r²SCAN+U run on Co10Ge3O16 (space group R-3m, #166) finished: largest atomic moment = 2.62 μB, magnetisation = 0.47 T, lead of parallel spins over the best other order = -37 meV per magnetic atom
PBEsol run on lanthanum manganese silicide (LaMn2Si2) (space group I4/mmm, #139) (remark: the magnetic order is undecided) finished: largest atomic moment = 1.75 μB, magnetisation = 0.00 T, size of the spin polarisation at Fermi level = 0.00 %, lead of parallel spins over the best other order = -3 meV per magnetic atom [observed: ordered moment 2.4 μB (for Mn, roughly, the total moment in a canted structure, at 2 K, by neutron diffraction), net moment 0.688 μB/atom (give or take 0.08, the ferromagnetic component of a canted order, at 3 K, by neutron diffraction, on a powder)]
r²SCAN run on MnGa2 (space group P4/mmm) finished: largest atomic moment = 2.53 μB, magnetisation = 0.00 T, size of the spin polarisation at Fermi level = 0.00 %, lead of parallel spins over the best other order = -30 meV per magnetic atom
r²SCAN run on europium cobalt germanide (EuCoGe3) (space group I4mm, #107) finished: largest atomic moment = 6.71 μB, magnetisation = 0.00 T, size of the spin polarisation at Fermi level = 0.00 %, lead of parallel spins over the best other order = -15 meV per magnetic atom
r²SCAN+U run on copper ruthenium oxide (CuRu3O12) (space group R3c, #161) (remark: the magnetic order is undecided) finished: largest atomic moment = 0.15 μB, magnetisation = 0.04 T
r²SCAN+U run on Mn2FeCr3O8 (space group R-3m) finished: largest atomic moment = 4.00 μB, magnetisation = 0.00 T, lead of parallel spins over the best other order = -66 meV per magnetic atom [observed: MnFe0.5Cr1.5O4 (alloy, spinel, Fd-3m): saturation moment per atom 0.114 μB]
r²SCAN run on Fe2Co3Al (space group P-3m1) finished: largest atomic moment = 3.00 μB, magnetisation = 1.70 T, size of the spin polarisation at Fermi level = 100 %, lead of parallel spins over the best other order = 141 meV per magnetic atom
HSE06 run on Li3Ni4SbO8 (space group C2/m, #12) finished: largest atomic moment = 1.69 μB, magnetisation = 0.31 T, lead of parallel spins over the best other order = -48 meV per magnetic atom
r²SCAN run on Co2InGe (space group Fm-3m) finished: largest atomic moment = 0.96 μB, magnetisation = 0.36 T, size of the spin polarisation at Fermi level = 9 %, lead of parallel spins over the best other order = 49 meV per magnetic atom
r²SCAN+U run on strontium manganese zirconium oxide (Sr2MnZrO6) (space group I4/m, #87) finished: largest atomic moment = 2.58 μB, magnetisation = 0.00 T, lead of parallel spins over the best other order = -13 meV per magnetic atom
r²SCAN run on calcium zirconium manganese silicide (CaZrMn4Si4) (space group P4/mmm, #123) finished: largest atomic moment = 2.38 μB, magnetisation = 0.00 T, size of the spin polarisation at Fermi level = 0.00 %, lead of parallel spins over the best other order = -20 meV per magnetic atom
r²SCAN run on Tc2FeAl3 (space group Pmmm) finished: largest atomic moment = 2.61 μB, magnetisation = 0.00 T, size of the spin polarisation at Fermi level = 0.00 %, lead of parallel spins over the best other order = -34 meV per magnetic atom
r²SCAN+U run on dicopper trioxide (space group R-3c, #167) finished: largest atomic moment = 0.88 μB, magnetisation = 0.00 T, lead of parallel spins over the best other order = -99 meV per magnetic atom
r²SCAN+U+rVV10 run on Cu6CrO8 (space group Fm-3m) finished: largest atomic moment = 2.09 μB, magnetisation = 0.00 T, lead of parallel spins over the best other order = -35 meV per magnetic atom
r²SCAN run on zirconium iron germanide (Zr4Fe4Ge7) (space group I4/mmm, #139) finished: largest atomic moment = 2.31 μB, magnetisation = 0.00 T, size of the spin polarisation at Fermi level = 0.00 %, lead of parallel spins over the best other order = -42 meV per magnetic atom
r²SCAN run on intermetallic Fe7Co (space group Im-3m, #229) finished: largest atomic moment = 2.82 μB, magnetisation = 2.55 T, size of the spin polarisation at Fermi level = 64 %, lead of parallel spins over the best other order = 181 meV per magnetic atom
r²SCAN+U run on BaSm2NiO5 (space group Immm) (remark: 4f moments left out) finished: largest atomic moment = 1.61 μB, magnetisation = 0.00 T, lead of parallel spins over the best other order = -54 meV per magnetic atom
r²SCAN+U+rVV10 run on stoiberite (Cu5V2O10) finished: largest atomic moment = 0.70 μB, magnetisation = 0.00 T, lead of parallel spins over the best other order = -8 meV per magnetic atom
r²SCAN run on intermetallic Mn2Co (space group I4/mmm, #139) finished: largest atomic moment = 3.40 μB, magnetisation = 0.00 T, size of the spin polarisation at Fermi level = 0.00 %, lead of parallel spins over the best other order = -182.9 meV per magnetic atom
HSE06 run on Gd2TeO6 (space group P212121, #19) (remark: the magnetic order is undecided) finished: largest atomic moment = 6.88 μB, magnetisation = 0.00 T, lead of parallel spins over the best other order = 0.0 meV per magnetic atom
r²SCAN+U+rVV10 run on gadolinium copper oxide (Gd3CuO6) (space group R-3, #148) (remark: the magnetic order is undecided) finished: largest atomic moment = 6.82 μB, magnetisation = 1.61 T, lead of parallel spins over the best other order = -13 meV per magnetic atom
r²SCAN+U+rVV10 run on platinum vanadium oxide (PtVO4) (space group I41md, #109) finished: largest atomic moment = 0.87 μB, magnetisation = 0.00 T, lead of parallel spins over the best other order = -4 meV per magnetic atom
r²SCAN run on cobalt aluminum boride (Co3Al2B2) (space group Cmmm, #65) finished: largest atomic moment = 0.84 μB, magnetisation = 0.39 T, size of the spin polarisation at Fermi level = 5 %, lead of parallel spins over the best other order = 22 meV per magnetic atom
r²SCAN+U run on cobalt platinum oxide (CoPt3O6) (space group Cmmm, #65) finished: largest atomic moment = 2.66 μB, magnetisation = 0.00 T, lead of parallel spins over the best other order = -4 meV per magnetic atom
r²SCAN run on Gd3SbO3 (space group C2/m, #12) finished: largest atomic moment = 6.86 μB, magnetisation = 0.00 T, lead of parallel spins over the best other order = -9 meV per magnetic atom
r²SCAN run on intermetallic MnCo5Ga4 (space group P4/mmm, #123) finished: largest atomic moment = 3.30 μB, magnetisation = 0.48 T, size of the spin polarisation at Fermi level = 11 %, lead of parallel spins over the best other order = 6 meV per magnetic atom
r²SCAN run on MnIr5 (space group P2/m) finished: largest atomic moment = 3.55 μB, magnetisation = 0.00 T, size of the spin polarisation at Fermi level = 0.00 %, lead of parallel spins over the best other order = -148 meV per magnetic atom
r²SCAN run on intermetallic HfMnNi4 (space group F-43m, #216) finished: largest atomic moment = 3.92 μB, magnetisation = 0.76 T, size of the spin polarisation at Fermi level = 53 %, lead of parallel spins over the best other order = 88 meV per magnetic atom
r²SCAN run on niobium manganese nickel arsenide (NbMn2NiAs2) (space group Pmc21, #26) finished: largest atomic moment = 3.81 μB, magnetisation = 0.00 T, size of the spin polarisation at Fermi level = 0.00 %, lead of parallel spins over the best other order = -33 meV per magnetic atom
r²SCAN+U run on calcium vanadium oxide (CaV3O8) (space group C2/m, #12) (remark: the magnetic order is undecided) finished: largest atomic moment = 0.78 μB, magnetisation = 0.07 T, lead of parallel spins over the best other order = 0.0 meV per magnetic atom
r²SCAN run on Cu2MnI4 (space group I-42m) finished: largest atomic moment = 4.41 μB, magnetisation = 0.00 T, lead of parallel spins over the best other order = -3 meV per magnetic atom
HSE06 run on calcium vanadium oxide (Ca2V3O8) (space group C2/m, #12) (remark: the magnetic order is undecided) finished: largest atomic moment = 0.79 μB, magnetisation = 0.22 T, lead of parallel spins over the best other order = 0.0 meV per magnetic atom